[r2SCAN] AlGa2LaMg [I-4m2]: volume = 21.4 Å³ per atom
[PBEsol] NbPtGe [P21/m]: volume = 15.8 Å³ per atom
[r2SCAN] Zr2SiGeO8 [I-4m2]: volume = 11.4 Å³ per atom
[vdW-DF3-opt1] SrTa2O6 [P-31m]: volume = 14.2 Å³ per atom [observed: SrTa2O6 (Pnma): volume = 13.12 Å³/atom (diffraction)]
[PBEsol] Al4YMg [Immm]: volume = 19.5 Å³ per atom
[PET-OMat-S (machine-learned potential)] NiAgRuCu2Al5 [Cm]: volume = 14.7 Å³ per atom
[PET-OMAD-S (machine-learned potential)] Al16WMoTa2Ti4 [Pm] (remark: doubtful: the cells may differ in a second way, such as a distortion that only some of them made, so their differences needn't come from the stated change): volume = 15.4 Å³ per atom
[PET-OMat-S (machine-learned potential)] IrW [Cmmm]: volume = 15.4 Å³ per atom [observed: IrW (Pmma): volume = 14.78 Å³/atom (diffraction)]